{"compound": "layered LiRhO2", "method": "GGA-PBEsol", "bulk modulus [GPa]": 132}
{"compound": "niobium carbide (NbC)", "space_group": "P-6m2", "observed": "NbC (Fm-3m): volume 11.16 Å³/atom (diffraction)", "method": "SevenNet-l3i5 (machine-learned potential)", "volume [Å³ per atom]": 11.7}